DFT results

compound & space group & case & theory & remark & result & experiment \\
\hline
Li2Ga2SeSTe2 & P1 & - & mBJ & doubtful & electron band mass 0.65 m₀ & - \\
CrCl$_{3}$ & R$\bar{3}$c & - & MACE-MPA-0 (machine-learned potential) & without LO-TO splitting & highest-frequency Γ mode without LO–TO splitting 319 1/cm & - \\
VW$_{2}$TaP$_{4}$ & P$\bar{6}$m2 & - & mBEEF & - & V/N 14.2 Å³/atom & - \\
GaSb-I & - & - & r2SCAN meta-GGA & - & direction-averaged lattice contribution to the thermal conductivity at 300 K 39.59 W m-1 K-1; average lattice thermal conductivity of the isotopically pure crystal at 300 K 40.67 W m-1 K-1 & thermal conductivity = 0.35 W/(cm K) (cubic, 298 K) \\
BaCaLaNbO6 & I-4 & - & GGA-PBEsol & - & average high-frequency dielectric constant 4.913; n$_{∞}$ (orientational average) 2.216; extraordinary minus ordinary refractive index 0.032 & - \\
β-cristobalite SiO$_{2}$ & I$\bar{4}$2d & +3% axial strain along [100] at fixed cross-section & GGA-PBEsol & - & strain energy per atom 3.356 meV per atom; σ (uniaxial, tension positive) 2.630 GPa & - \\
Zn3TeS2 & I212121 & +3% biaxial strain in the (001) plane, other dimensions held & GGA-PBEsol & - & min. optical phonon freq. at Γ (imag. as negative) 48.41 1/cm & - \\
GeO2 & Pnma & - & SevenNet-0 (machine-learned potential) & - & V/N 10.6 Å³/atom & GeO2 (P42/mnm): volume = 9.26 Å³/atom (diffraction) \\
InCuBa$_{2}$ & Fm$\bar{3}$m & - & HSE06 hybrid DFT & - & V/N 36.2 Å³/atom & - \\
Zn$_{2}$PtLa & R3m & - & WC & doubtful: it includes the strain energy of another functional's geometry & formation energy -0.61 eV per atom & - \\
Ga$_{3}$InP$_{2}$Sb$_{2}$ & R3m & strained +3% in shear between [11$\bar{2}$0] and [1$\bar{1}$00] & PET-OMAD-S (machine-learned potential) & - & strain energy per atom 1.876 meV per atom; shear stress component 0.762 GPa & - \\
Al$_{4}$GaN$_{5}$ & Imm2 & - & HSE06 hybrid DFT & - & calculated E$_{g}$ 4.37 eV & - \\
MoLi$_{3}$O$_{3}$F$_{3}$ & R3 & at p = 4.5 GPa & r2SCAN meta-GGA & - & min. optical phonon freq. at Γ (imag. as negative) 180.8 1/cm; average high-frequency dielectric constant 2.934; n$_{∞}$ (orientational average) 1.713; extraordinary minus ordinary refractive index -0.143 & - \\
NbZnLaCaO$_{6}$ & P1 & - & SevenNet-0+D3(BJ) (machine-learned potential) & - & formation energy -2.80 eV per atom & - \\
GaRhRuHf & F$\bar{4}$3m & - & rev-vdW-DF2 & - & average DOS within approximately ±0.2 eV of the Fermi level 0.097 states/eV per atom & - \\
Hg$_{2}$AgBS$_{4}$ & I$\bar{4}$ & - & r2SCAN meta-GGA & without LO-TO splitting & highest-frequency Γ mode without LO–TO splitting 596 1/cm & - \\
4H-Ag & - & +2.4% [11$\bar{2}$0] uniaxial strain & r2SCAN meta-GGA & - & V/N 17.4 Å³/atom & unstrained Ag (P63/mmc): volume = 18.04 Å³/atom (diffraction) \\
AgCoBa$_{2}$C & P4/mmm & at p = 6 GPa & GGA-PBEsol & without LO-TO splitting & highest-frequency Γ mode without LO–TO splitting 768 1/cm & - \\
GaPdFeMn & F$\bar{4}$3m & - & HSE06 hybrid DFT & doubtful & min. optical phonon freq. at Γ (imag. as negative) -195.6 1/cm & - \\
Y2TeSeF2 & C2/m & - & GGA-PBEsol & - & min. optical phonon freq. at Γ (imag. as negative) 32.15 1/cm & - \\
InNiYSi$_{2}$ & I$\bar{4}$m2 & - & GGA-PBEsol & without LO-TO splitting & highest-frequency Γ mode without LO–TO splitting 467 1/cm & - \\
SnGe3S4 & Pm & - & r²SCAN+rVV10 & - & min. optical phonon freq. at Γ (imag. as negative) 44.91 1/cm & - \\
PdPtSn4 & P4/mmm & - & WC & - & formation energy -0.45 eV per atom & - \\
Sc3Zr3Ru3CuPt2 & Imm2 & - & HSE06 hybrid DFT & - & calculated E$_{g}$ 0.00 eV & - \\
fct PtCo & - & +1.2% [110] uniaxial strain & BEEF-vdW & - & average DOS within approximately ±0.2 eV of the Fermi level 1.148 states/eV per atom; average Fermi velocity 3.669 10⁵ m/s; spin polarization near E$_{F}$ -66.75 %; maximum atom-resolved spin moment 1.943 Bohr magnetons; strain energy per atom 1.041 meV per atom; σ (uniaxial, tension positive) 2.055 GPa & PtCo (P4/mmm): ordered moment = 1.7 μB (for Co, on a powder) \\
Mo$_{2}$Sn$_{2}$SSe$_{7}$ & P3m1 & - & r2SCAN meta-GGA & - & calculated E$_{g}$ 0.00 eV & - \\
Y2CoNiSe6 & R-3 & - & PET-OMat-S (machine-learned potential) & - & second-order elastic constant C$_{44}$ 19.88 GPa; maximum phonon frequency at Γ (simulation cell) 213.3 1/cm; Poisson's ratio from the Hill-averaged bulk and shear moduli 0.360; longitudinal acoustic velocity (polycrystalline average) 4.252 km/s; S-wave velocity of the polycrystalline material 1.986 km/s; θ$_{D}$ from elastic constants 245.2 K & - \\
V$_{2}$CuO$_{6}$ & P$\bar{1}$ & - & HSE06 hybrid DFT & - & formation energy -2.04 eV per atom & - \\
W$_{5}$Nb$_{3}$ & Im$\bar{3}$m & - & PET-OMat-S (machine-learned potential) & - & Hill shear modulus 82.74 GPa; Young's modulus E in the Hill approximation 223.2 GPa; second-order elastic constant C$_{11}$ 384.6 GPa; second-order elastic constant C$_{12}$ 176.2 GPa; second-order elastic constant C$_{44}$ 70.89 GPa; Poisson's ratio from the Hill-averaged bulk and shear moduli 0.349 & - \\
MoLuO$_{4}$Cl & P$\bar{1}$ & biaxially strained by +1% in the (001) plane & GGA-PBEsol & - & calculated direct gap E$_{g}$,dir 3.014 eV & - \\
Y$_{3}$AsTe$_{2}$ & P$\bar{3}$m1 & - & r2SCAN meta-GGA & - & formation energy -1.69 eV per atom & - \\
YLuO2H2 & P-4m2 & - & HSE06 hybrid DFT & - & electron band mass 0.77 m₀ & - \\